First-principles data

Crystal  Symmetry  Case  expt.  Method  Remark  Result
CH$_3$N$_3$O$_2$S  No. 2  +3% uniaxial strain along [001], other dimensions held  -  r2SCAN+rVV10  -  electron effective mass 4.90 electron masses
C2H4Te2  Pna21  -  -  optB88-vdW  -  density of states within about 0.4 eV of the Fermi level 0.247 states/eV per atom
SrPt$_2$O$_6$  No. 162  -  -  PBEsol  -  elastic constant C33 93.08 GPa; elastic constant C44 36.71 GPa; Poisson's ratio (Hill average) 0.337; longitudinal speed of sound in a polycrystal 4.387 km/s; transverse speed of sound in a polycrystal 2.175 km/s; elastic Debye temperature 301.7 K
Mo$_2$Co$_5$Rh  No. 38  +3% biaxial strain in the (010) plane  -  r²SCAN  -  density of states within about 0.2 eV of the Fermi level 0.623 states/eV per atom; spin polarisation near the Fermi level 13.67 %; largest spin moment on one atom 1.112 μB
TaRuFeAl  F-43m  -  -  HISS  -  volume 13 Å³ per atom
TiNbGaC  No. 187  -  -  HSE06  -  lowest optical phonon at the zone centre (negative if imaginary) 90.64 cm⁻¹
yttrium(III) selenide  No. 164  -  -  QSGW  -  onset of strong absorption (10 per μm) 2.989 eV; reflectance at 589 nm 25.99 %; refractive index at 589 nm 3.080; extinction coefficient at 589 nm 0.000; refractive index at 193 nm 2.230; extinction coefficient at 193 nm 2.131
RbKHgTe  No. 216  -  -  PET-MAD-S 1.6 (machine-learned potential)  without LO-TO splitting  highest zone-center phonon 99 cm⁻¹
hcp cobalt  -  -  C13 = 103 GPa (single crystal, 298 K), C33 = 358 GPa (hexagonal, 298 K), C44 = 75.3 GPa (hcp, single crystal, 298 K), ordered moment = 1.71 μB (powder, for Co), Poisson's ratio = 0.32 (α (hexagonal)), longitudinal speed of sound = 5.732 km/s  r²SCAN  -  elastic constant C13 123.2 GPa; elastic constant C33 393.5 GPa; elastic constant C44 85.20 GPa; largest spin moment on one atom 1.816 μB; Poisson's ratio (Hill average) 0.338; longitudinal speed of sound in a polycrystal 5.961 km/s
MnNi$_2$As  No. 123  -2.4% biaxial strain in the (001) plane  -  r²SCAN  -  volume 12 Å³ per atom
K$_2$CdSnCl$_6$  No. 146  -  -  PBEsol  -  lowest optical phonon at the zone centre (negative if imaginary) 50.26 cm⁻¹
rock-salt HgSe  Fm-3m  -  -  LDA+SOC  -  density of states within about 0.2 eV of the Fermi level 0.526 states/eV per atom; mean Fermi velocity 6.822 10⁵ m/s